Experiment gives ZrS3 (ZrSe3 type, P21/m) a smallest direct gap of 2.57 eV (single crystal, E perpendicular to b, optical absorption). Calculations on zirconium trisulphide (space group Cmcm, no. 63) with rev-vdW-DF2 yield a calculated minimum direct energy gap of 0.921 eV.

With PET-OMAD-S (machine-learned potential), we obtain for Sc2RuCu (space group Fm-3m) a longitudinal wave speed cL in a polycrystal of 5.157 km s⁻¹, a vt (polycrystal) of 2.529 km s⁻¹ and a θD from elastic constants of 334.8 K.

Calculations on CsCuF6 (space group R-3, no. 148) (+1% biaxial strain in the (10-10) plane) with PBEsol yield a strain energy of -0.219 meV/atom and an avg. in-plane stress (+ = tension) of 0.307 GPa.

Calculations on ordered FrCuBr1.5Cl1.5 (space group R-3m, no. 166) with r2SCAN yield a V/N of 26.8 A^3/atom.

Calculations on MnGeO4 (space group C2/m, no. 12) with rVV10 yield a V/N of 11.0 A^3/atom.

When CsSb (P212121) is measured, the volume is 46.16 Å³/atom (diffraction). Calculations on cesium monoantimonide (space group P21/c, no. 14) with PBEsol yield a V/N of 45.6 A^3/atom.

With r2SCAN, we obtain for Ba4Sr3MgGe4 (space group Pm, no. 6) (+2.25% biaxial strain in the (001) plane) a V/N of 35.2 A^3/atom.

Calculations on Rb2SBr4 (space group I4/mmm, no. 139) with G0W0+BSE yield a binding energy Eb of the lowest-energy direct exciton of 2.027 eV and a lowest optically allowed excitonic transition energy of 3.496 eV.

With r2SCAN, we obtain for Ba5Bi2OSe (space group P4/mmm, no. 123) (on the lattice of Ba5Bi2OTe) an elastic stiffness c13 of 15.99 GPa, an elastic stiffness c33 of 52.92 GPa, an elastic stiffness c44 of 17.99 GPa, a Poisson's ratio from the Hill-averaged bulk and shear moduli of 0.230, a longitudinal wave speed cL in a polycrystal of 3.168 km s⁻¹ and a vt (polycrystal) of 1.876 km s⁻¹.

With SCAN, we obtain for Ba2SrZr2TiO9 (space group P-3m1, no. 164) a direction-averaged hole mass mh (harmonic mean) of 1.247 m₀.

Calculations on CsCrTe2 (space group R3m, no. 160) (at 0.5 GPa) with MN15 yield a highest spin magnetic moment among all atomic sites of 3.706 μB.

With MACE-MPA-0 (machine-learned potential), we obtain for Sc5Ga3 (space group P4/mmm) (remark: doubtful: it relaxed to a cell whose proportions differ from the given one's by over 8%) an elastic stiffness c44 of 59.42 GPa, a Poisson's ratio from the Hill-averaged bulk and shear moduli of 0.351, a longitudinal wave speed cL in a polycrystal of 4.757 km s⁻¹, a vt (polycrystal) of 2.282 km s⁻¹ and a θD from elastic constants of 278.0 K.

With PET-MAD-S 1.6 (machine-learned potential), we obtain for ordered LaZnSi0.25Ge0.75 (space group C2, no. 5) an arithmetic mean of the Voigt and Reuss shear moduli of 32.81 GPa, a Young's modulus E in the Hill approximation of 83.55 GPa, a Poisson's ratio from the Hill-averaged bulk and shear moduli of 0.273, a longitudinal wave speed cL in a polycrystal of 4.056 km s⁻¹, a vt (polycrystal) of 2.265 km s⁻¹ and a θD from elastic constants of 264.0 K.

Calculations on ordered PbHgS1.75Se0.25 (space group P3m1, no. 156) with r2SCAN yield a calculated density of 6.500 g/cm³, an avg. NN distance rNN of 2.666 Å, an a-axis lattice constant of 4.256 Å, a c lattice constant of 31.50 Å and an average distance from the Hg site to its 4 nearest neighbors of 2.599 Å.

With SevenNet-l3i5 (machine-learned potential), we obtain for SnHg3STe3 (space group P3m1, no. 156) a V/N of 36.0 A^3/atom.

With RS-DDH, we obtain for ZrTeS4 (space group P2/m) a calculated band gap of 1.37 eV.

With LAK, we obtain for HfBi (space group P63/mmc, no. 194) a V/N of 27.3 A^3/atom.

Calculations on SnWS2Se2 (space group P-3m1) with vdW-DF3-opt1 yield a V/N of 21.4 A^3/atom.

Calculations on Ag3AuHg2O8 (space group P-1, no. 2) with MACE-MPA-0 (machine-learned potential) yield a V/N of 13.7 A^3/atom.

With r2SCAN, we obtain for TiVO4 (space group I-4m2, no. 119) (+0.75% biaxial strain in the (001) plane) a DOS near EF (about ±0.2 eV) of 0.525 states/eV per atom, a degree of spin polarisation around EF of 99.96 %, a highest spin magnetic moment among all atomic sites of 1.047 μB, a strain energy of 1.118 meV/atom and an avg. in-plane stress (+ = tension) of 2.390 GPa.

Calculations on Sn3SSe3Te2 (space group P3m1, no. 156) with r2SCAN+rVV10 yield a formation energy of -0.33 eV/atom.

Calculations on rorisite (CaFCl) with GW (G0W0 from LDA) yield a calculated minimum direct energy gap of 8.951 eV.

With PBEsol, we obtain for LaAg2AlPb (space group I41/amd, no. 141) (remark: doubtful) a ΔE relative to the P4/mmm configuration of -23.59 meV/atom.

With LAK, we obtain for Y5Ge3 (space group P63/mcm, no. 193) a DOS near EF (about ±0.4 eV) of 0.495 states/eV per atom.